HSEsol predicts that Sn2Ge3Si3 (space group P3m1) has a theoretical E_gap of 0.16 eV.

DFT-PBEsol predicts that orthorhombic Ti2GeO6 (space group C222, orthorhombic) (+1.2% uniaxial deformation along [100]) has a cell volume per atom of 18.9 Å³ per atom.

DFT-PBEsol predicts that trigonal Ti2NbCN2 (space group P-3m1, trigonal) (-3% isotropic strain within the (0001) plane) has an a-axis length of 2.935 angstrom, a c-axis lattice parameter of 7.699 angstrom, a volumetric mass density of 6.612 g/cm³, a mean NN distance of 2.112 angstrom, a shortest bond length from C to its first coordination sphere of 2.101 angstrom and a maximum distance from C to its first-shell neighbors of 2.101 angstrom.

PBE0@PBE gives tetragonal Sr2HfZrO6 (space group P4/mmm, tetragonal) (under an applied pressure of 8 GPa) a theoretical direct band gap of 6.418 eV.

PW91 predicts that orthorhombic MnFe2CoNi8 (space group Pmm2, orthorhombic) (+2.4% uniaxial deformation along [010]) has a D(E) averaged from about 0.4 eV below to about 0.4 eV above EF of 0.839 states/eV per atom, a spin polarization around the Fermi energy of -35.52 % and a highest spin magnetic moment among all atomic sites of 3.268 Bohr magnetons.

DFT-PBEsol predicts that MoAs (space group P63/mmc) has a D(E) averaged from about 0.2 eV below to about 0.2 eV above EF of 0.509 states/eV per atom and an average vF of 5.193 10⁵ m/s.

DFT-PBEsol predicts that orthorhombic HfGe2SiO8 (space group Pmmm, orthorhombic) (+1% uniaxial deformation along [001]) has a mh* (harmonic average over directions) of 1.774 mₑ, an elastic strain energy of 1.278 meV atom⁻¹ and an axial stress under uniaxial loading (tensile positive) of 4.584 GPa.

DFT-PBE gives ScTaO4 (space group Pbcn) (on the lattice of AlTaO4) a mh* (harmonic average over directions) of 1.982 mₑ.

DFT (LDA) gives hexagonal NbIr6Ge6 (space group P6/mmm, hexagonal) (remark: doubtful: it includes the strain energy of another functional's geometry) an E_form of -0.10 eV per atom.

PBE+U gives Co2Mn3FeO8 (space group R-3m) a highest spin magnetic moment among all atomic sites of 4.290 Bohr magnetons.

DFT (LDA) gives thiospinel magnesium thiochromite a highest spin magnetic moment among all atomic sites of 2.972 Bohr magnetons.

DFT-PBE gives ScMn4Al8 (space group I4/mmm) (+0.5% uniaxial strain along [100]) a D(E) averaged from about 0.4 eV below to about 0.4 eV above EF of 0.670 states/eV per atom.

DFT (r2SCAN) gives monoclinic In2GaAs2Sb (space group Cm, monoclinic) (-0.8% isotropic strain within the (100) plane) an elastic strain energy of 1.312 meV atom⁻¹ and a half-trace of the in-plane stress tensor (compression negative) of -0.911 GPa.

DFT-PBEsol predicts that a sheet of MnFeSSe (uniaxially strained in-plane by -1.2%, normal to a shortest lattice vector) (remark: doubtful) has a WF of 4.48 eV.

PET-MAD-S 1.6 (machine-learned potential) predicts that orthorhombic dipotassium trisulfide (space group Cmc2_1, orthorhombic) (remark: without LO-TO splitting) has an ω_max(Γ) of 462 1/cm.

DFT-PBE gives tetragonal Cu2InGaSe4 (space group I-4, tetragonal) (+3% isotropic strain within the (100) plane) a cell volume per atom of 25.2 Å³ per atom.

DFT-PBE gives rhombohedral Hf2CN (space group R-3m, rhombohedral) (+1% isotropic strain within the (11-20) plane) a cell volume per atom of 12.2 Å³ per atom.

MACE-MPA-0 (machine-learned potential) predicts that cubic perovskite BZO (+3% isotropic strain within the (001) plane) has a cell volume per atom of 16.1 Å³ per atom. Experimentally, unstrained BaZrO3 (Pm-3m) has a volume of 14.73 Å³/atom (diffraction).

PBE+D3(BJ) predicts that K3HI2 (space group P4/mmm) (on the lattice of Rb3HI2) has a mean NN distance of 3.088 angstrom and a mean distance between the K site and its first-shell neighbors of 3.305 angstrom.

hybrid DFT (HSE06) predicts that CaMgSi (space group Pnma) (-2.25% biaxial strain in the (001) plane, other dimensions held) (remark: doubtful: the step to a band edge, which was taken from another method's bands, may not hold here) has a theoretical direct band gap of 0.312 eV. As measured, unstrained CaMgSi (Pnma) has a band gap of 0.26 eV (photoemission).

rSCAN predicts that orthorhombic MoAl (space group Cmmm, orthorhombic) (+3% uniaxial deformation along [100]) has a D(E) averaged from about 0.2 eV below to about 0.2 eV above EF of 0.569 states/eV per atom.

DFT (r2SCAN) predicts that hcp nickel has a magnetization M of 0.69 μB/atom. In the lab, Ni (fcc, Fm-3m) shows a saturation moment per atom of 0.606 μB (0 K).

GLLB-SC gives rhombohedral Mg2ZrTiS6 (space group R3, rhombohedral) a CBM effective mass of 1.57 mₑ.

HSE03 predicts that a sheet of InGaSe2 (+0.8% uniaxial strain along a shortest lattice vector) has a theoretical E_gap of 1.99 eV.

DFT-PBE predicts that rhombohedral PbMgS2 (space group R3m, rhombohedral) (same cell size and shape as PbCdS2) has a mean NN distance of 2.648 angstrom and an average distance from the Mg site to its 4 nearest neighbors of 2.549 angstrom.

DFT (r2SCAN) predicts that trigonal NbCrCN (space group P3m1, trigonal) has a D(E) averaged from about 0.2 eV below to about 0.2 eV above EF of 0.494 states/eV per atom and an average vF of 2.722 10⁵ m/s.

hybrid DFT (HSE06) gives tetragonal BiScAl2O6 (space group I-42m, tetragonal) a theoretical E_gap of 3.82 eV.

DFT-PBE gives orthorhombic Cd3F2Br2Cl2 (space group Fmmm, orthorhombic) (+0.5% uniaxial deformation along [001]) a cell volume per atom of 30.0 Å³ per atom.

LAK gives rhombohedral Na2SnMoO6 (space group R-3, rhombohedral) a theoretical direct band gap of 2.907 eV.

DFT-PBEsol predicts that trigonal Cd2HgSe3 (space group P3m1, trigonal) has a volumetric mass density of 6.430 g/cm³, a mean NN distance of 2.643 angstrom, an a-axis length of 4.323 angstrom, a c-axis lattice parameter of 10.57 angstrom and an average distance from the Se site to its 4 nearest neighbors of 2.646 angstrom.

MACE-MPA-0 (machine-learned potential) gives orthorhombic BaSnHf2O6 (space group Pmm2, orthorhombic) (+1.6% isotropic strain within the (001) plane) an elastic strain energy of 6.432 meV atom⁻¹ and a half-trace of the in-plane stress tensor (compression negative) of 4.282 GPa.

DFT-PBEsol gives FePtNi6 (space group Pmm2) (-1% biaxial strain in the (010) plane) a D(E) averaged from about 0.2 eV below to about 0.2 eV above EF of 1.234 states/eV per atom, a spin polarization around the Fermi energy of -68.86 %, a highest spin magnetic moment among all atomic sites of 2.837 Bohr magnetons, an elastic strain energy of 2.557 meV atom⁻¹ and a half-trace of the in-plane stress tensor (compression negative) of -3.474 GPa.